PbCaCu2Se4 (P4/mmm) was studied in GGA-PBE, where its volume per atom equals 24.0 Å³/atom. Within PET-OMat-S (machine-learned potential), HfZr3Nb2N6 (P3m1, trigonal) (under biaxial strain of +1% in the (0001) plane) is found to have a volume per atom of 11.8 Å³/atom. TlAlNP (R3m, rhombohedral) was studied in LDA, where its volume per atom equals 16.8 Å³/atom. CaScGaC2 (P-4m2, tetragonal) was studied in GGA-PBEsol, where its volume per atom equals 16.4 Å³/atom. Experiment gives ZrN (Fm-3m) a volume of 11.99 Å³/atom (diffraction). ZrN (P63/mmc, hexagonal) (B4-type starting model) was studied in GGA-PBEsol, where its volume per atom equals 13.9 Å³/atom. Ir2PtPdSi4 (Pm, monoclinic) (under biaxial strain of -1.2% in the (001) plane) was studied in PET-MAD-S 1.6 (machine-learned potential), where its volume per atom equals 14.3 Å³/atom. Experimentally, Mg (P63/mmc) has a volume of 23.79 Å³/atom (diffraction). Mg (Fm-3m) was studied in SevenNet-l3i5 (machine-learned potential), where its volume per atom equals 23.0 Å³/atom. Within r²SCAN, Sr3Hf2NbO9 (P4/mmm, tetragonal) is found to have a volume per atom of 13.7 Å³/atom. As measured, CsAu (Pm-3m) at ambient pressure has a volume of 38.60 Å³/atom (293 K, diffraction). CsCl-type CsAu (Pm-3m) (at 2 GPa) was studied in PBE+D3(BJ), where its volume per atom equals 32.1 Å³/atom. Experiment gives Pt2Si (I4/mmm) at ambient pressure a volume of 15.49 Å³/atom (diffraction). Pt2Si (P63/mmc, hexagonal) (pressure: 12 GPa) was studied in LAK, where its volume per atom equals 14.5 Å³/atom. Nb2Zr2N3 (I4/mmm) (+2.4% uniaxial strain along [110]) was studied in PET-OMat-S (machine-learned potential), where its volume per atom equals 13.0 Å³/atom. alpha-W2C (P-3m1, trigonal) (under biaxial strain of +1.6% in the (0001) plane) was studied in GGA-PBEsol, where its volume per atom equals 12.5 Å³/atom.